## cubic CoAl<sub>3</sub> (Pm-3m), under uniaxial strain of +3% in the [111] direction, other dimensions fixed
PBEsol results
remark: without LO-TO splitting
top zone-centre optical mode: 409 cm-1

## monoclinic ZrSi<sub>7</sub>C<sub>8</sub> (Pm)
PET-OMAD-S (machine-learned potential) results
remark: without LO-TO splitting
top zone-centre optical mode: 884 cm-1

## SnZnTe2, sheet, +1.5% biaxial strain in its plane
PET-MAD-S 1.6 (machine-learned potential) results
remark: without LO-TO splitting
top zone-centre optical mode: 205 cm-1

## hcp cobalt
SevenNet-l3i5 (machine-learned potential) results
remark: without LO-TO splitting
top zone-centre optical mode: 235 cm-1

## tetrataenite (FeNi), -1% (001) biaxial strain
PBEsol results
remark: without LO-TO splitting
top zone-centre optical mode: 301 cm-1

## hexagonal Pt<sub>6</sub>GeSi<sub>2</sub> (P-62m)
PET-OMAD-S (machine-learned potential) results
remark: without LO-TO splitting
top zone-centre optical mode: 383 cm-1

## L11 PtPd (R-3m), -3% biaxial strain in (0001), no Poisson relaxation
PBEsol results
remark: without LO-TO splitting
top zone-centre optical mode: 245 cm-1

## rhombohedral SrSnF<sub>4</sub> (R-3m)
SevenNet-l3i5 (machine-learned potential) results
remark: without LO-TO splitting
top zone-centre optical mode: 281 cm-1

## zinc-blende ZnSe (F-43m), -1% (001) biaxial strain
PBEsol results
remark: without LO-TO splitting
top zone-centre optical mode: 213 cm-1
experiment: unstrained ZnSe (zinc blende, F-43m): highest zone-centre phonon 205 cm⁻¹ (powder, 300 K, Raman scattering)

## WNb3 (P4/mmm)
PBEsol results
remark: without LO-TO splitting
top zone-centre optical mode: 244 cm-1

## tetragonal Ba<sub>2</sub>PbP<sub>2</sub> (P-4m2)
PBE results
remark: without LO-TO splitting
top zone-centre optical mode: 186 cm-1

## rhombohedral InGaO<sub>3</sub> (R3c), +1.5% (0001) biaxial strain
PBEsol results
remark: without LO-TO splitting
top zone-centre optical mode: 612 cm-1

## Cd6SSe2Te3 (C2/m)
PET-OMat-S (machine-learned potential) results
remark: without LO-TO splitting
top zone-centre optical mode: 159 cm-1

## rhombohedral In<sub>2</sub>Al<sub>3</sub>P<sub>2</sub>As<sub>3</sub> (R3m)
GFN1-xTB (tight binding) results
remark: without LO-TO splitting
top zone-centre optical mode: 424 cm-1

## arsenic telluride, nanosheet, +1.6% in-plane biaxial strain
CHGNet 0.3.0 (machine-learned potential) results
remark: without LO-TO splitting
top zone-centre optical mode: 195 cm-1

## zinc-blende CuCl (F-43m), +2% uniaxial strain along [001]
PBE+D4 results
remark: without LO-TO splitting
top zone-centre optical mode: 165 cm-1
experiment: unstrained CuCl (F-43m): highest zone-centre phonon 166 cm⁻¹ (4.2 K, inelastic neutron scattering)

## hcp ruthenium, +1% biaxial strain in (0001), no Poisson relaxation
EAM (force field) results
remark: without LO-TO splitting
top zone-centre optical mode: 328 cm-1

## 2H-tungsten diselenide, -2% (0001) biaxial strain
rev-vdW-DF2 results
remark: without LO-TO splitting
top zone-centre optical mode: 306 cm-1
experiment: unstrained WSe2 (P63/mmc): highest zone-centre phonon 310 cm⁻¹ (resonant Raman scattering)

## BaSrF4 (P4/nmm)
PBEsol results
remark: without LO-TO splitting
top zone-centre optical mode: 353 cm-1

## α-magnesium antimonide
LDA results
remark: without LO-TO splitting
top zone-centre optical mode: 250 cm-1

## orthorhombic W<sub>2</sub>CoNi (Pmmm)
PBE results
remark: without LO-TO splitting
top zone-centre optical mode: 244 cm-1

## hexagonal Hg<sub>2</sub>SSe (P6<sub>3</sub>mc)
PET-MAD-S 1.6 (machine-learned potential) results
remark: without LO-TO splitting
top zone-centre optical mode: 246 cm-1

## monoclinic BiSbSe<sub>3</sub> (C2/m)
PBE+D3(BJ) results
remark: without LO-TO splitting
top zone-centre optical mode: 193 cm-1

## rhombohedral ScAlN<sub>2</sub> (R-3m)
PET-MAD-S 1.6 (machine-learned potential) results
remark: without LO-TO splitting
top zone-centre optical mode: 771 cm-1

## hcp silver
LDA results
remark: without LO-TO splitting
top zone-centre optical mode: 187 cm-1

## tetragonal TiRu<sub>2</sub>Al (P4/mmm)
r²SCAN+D3(BJ) results
remark: without LO-TO splitting
top zone-centre optical mode: 378 cm-1

## VSi (Cmmm), on the lattice of TiSi
AM05 results
remark: without LO-TO splitting
top zone-centre optical mode: 344 cm-1

## monoclinic Mo<sub>4</sub>Se<sub>5</sub>Te<sub>3</sub> (Pm), -1.5% (001) biaxial strain
r²SCAN+D3(BJ)-ATM results
remark: without LO-TO splitting
top zone-centre optical mode: 340 cm-1

## trigonal CdZnTe<sub>2</sub> (P3m1), pressurized to 3 GPa
PBE results
remark: without LO-TO splitting
top zone-centre optical mode: 199 cm-1

## rock-salt titanium nitride
PW91 results
remark: without LO-TO splitting
top zone-centre optical mode: 505 cm-1

## cubic barium hexaboride (Pm-3m), -3.6% (110) biaxial strain
r²SCAN results
remark: without LO-TO splitting
top zone-centre optical mode: 1229 cm-1

## AgAu4Sn (P-6m2)
PET-OMat-S (machine-learned potential) results
remark: without LO-TO splitting
top zone-centre optical mode: 132 cm-1